Experimentally, CaSe (Fm-3m) has an electron affinity of 2.32 eV (temperature dependence of conductivity and thermionic emission). According to HSE06@PBE, the (001) facet of rock-salt CaSe (14.7 Å thick film) has an E_vac − E_CBM of 2.13 eV. As measured, LiNbO3 (R3c) has an electron affinity of 1.5 eV. According to PBEsol, the (112̄0) facet of trigonal LiNbO₃ (10.3 Å thick film) has an E_vac − E_CBM of 3.87 eV. According to HSE03, the (101̄0) facet of Pb₃STe₂ (P3̄m1) (3.9 Å thick film) has an E_vac − E_CBM of 4.10 eV. At the PBE0@PBE level, an ultrathin sheet of SnGeS₄ (P2/m) (1L) shows an E_vac − E_CBM of 4.98 eV. According to PBE, the (010) facet of InGaAlN₃ (Cm) (9.7 Å thick film) has an E_vac − E_CBM of 4.22 eV. In experiments on the (110) surface of ZnSe (F-43m), the electron affinity is 4.12 eV ((110) face, photoemission ionisation energy minus band gap). At the PBE level, the (110) facet of ZnSe (10.0 Å thick film) shows an E_vac − E_CBM of 3.96 eV. According to PBE, the (112̄0) facet of ZnSiAsSb (R3m) (4.1 Å thick film) has an E_vac − E_CBM of 4.12 eV. At the vdW-DF-cx level, the (110) surface of LiAlF4 (P-43m) (8.8 Å film) shows an E_vac − E_CBM of 2.88 eV. According to HSE06@PBE, the (100) facet of K₅Cl₃Br₂ (C2/m) (6.6 Å thick film) has an E_vac − E_CBM of 1.88 eV. According to HSE06, the (100) facet of HfTiO₄ (Pmma) (7.8 Å thick film) has an E_vac − E_CBM of 3.88 eV. At the PBEsol level, the (001) facet of YN (Fm3̄m) (9.6 Å thick film) shows an E_vac − E_CBM of 3.07 eV. At the r2SCAN+D3(BJ) level, the (11-20) surface of CuPt-ordered GaInAs2 (R3m) (4.2 Å film) shows an E_vac − E_CBM of 3.52 eV. According to PBE, the (112̄0) facet of MgCdZnO₃ (P3m1) (8.4 Å thick film) has an E_vac − E_CBM of 4.32 eV. Measurements on GaSe (phase not stated) find an electron affinity of 3.35 eV. According to HSE06@PBE, an ultrathin sheet of beta-GaSe (P6₃/mmc) (1L) has an E_vac − E_CBM of 3.46 eV. At the BLYP level, the (110) facet of vacancy-ordered double perovskite Cs₂PtBr₆ (Fm3̄m) (15.0 Å thick film) shows an E_vac − E_CBM of 4.80 eV. In experiments on BN (cubic, F-43m), the electron affinity is -0.3 eV. At the HSE06@PBE level, the (110) surface of BN (F-43m) (3.8 Å film) shows an E_vac − E_CBM of 5.26 eV. At the PBEsol level, the (100) facet of MgSiO₃ (C2/m) (10.3 Å thick film) shows an E_vac − E_CBM of 3.34 eV. According to PBEsol, the (112̄0) facet of ZnGeN₂ (P3m1) (9.5 Å thick film) has an E_vac − E_CBM of 5.00 eV. At the PBE level, the (112̄0) facet of PbSnSSe (R3m) (4.2 Å thick film) shows an E_vac − E_CBM of 3.31 eV. According to PBE, the (112̄0) facet of Cd₂HgS₂Se (P3m1) (6.4 Å thick film) has an E_vac − E_CBM of 4.41 eV. According to PBE, the (110) facet of thortveitite (Sc₂Si₂O₇) (5.1 Å thick film) has an E_vac − E_CBM of 3.31 eV. Experiment gives CdS (P63mc) an electron affinity of 4.5 eV (n-type). At the revPBE level, the (101̄0) facet of wurtzite CdS (P6₃mc) (10.9 Å thick film) shows an E_vac − E_CBM of 4.38 eV. According to LDA, the (112̄0) facet of Al₂AsP (P3m1) (9.8 Å thick film) has an E_vac − E_CBM of 4.14 eV. According to r²SCAN, the (0001) surface of 4H diamond (C) (P63/mmc) (8.3 Å film, hydrogen-capped) has an E_vac − E_CBM of 0.45 eV. In experiments on GeS (Pnma), the electron affinity is 4.11 eV (photoemission ionisation energy minus band gap). According to rVV10, an ultrathin sheet of alpha-GeS (layer count 3) has an E_vac − E_CBM of 3.61 eV. According to PBEsol, a neutral silicon antisite on the tin site (Si_Sn) (site 1 of 2) in a sheet of Sn₃SiS₈ (24-atom supercell) has an E_vac − E_CBM of 5.42 eV. Experimentally, AgCl (Fm-3m) has an electron affinity of 3 eV. At the r2SCAN+rVV10 level, the (110) surface of rock-salt AgCl (Fm-3m) (3.8 Å film) shows an E_vac − E_CBM of 4.11 eV. At the PBE level, the (001) facet of LuTaO₄ (P2/c) (5.2 Å thick film) shows an E_vac − E_CBM of 3.53 eV. According to HSE06@PBE, an ultrathin sheet of Ge₄SSe₃ (Pmc2₁) (1L) has an E_vac − E_CBM of 3.09 eV. At the LAK level, the (101̄0) facet of LuF₃ (P3̄m1) (13.4 Å thick film) shows an E_vac − E_CBM of 2.08 eV. At the r2SCAN+rVV10 level, a sheet of AlCl3 (C2/m) (4 layers) shows an E_vac − E_CBM of 2.20 eV. According to PBEsol, the (112̄0) facet of ZnHfO₃ (R3c) (5.3 Å thick film) has an E_vac − E_CBM of 3.86 eV.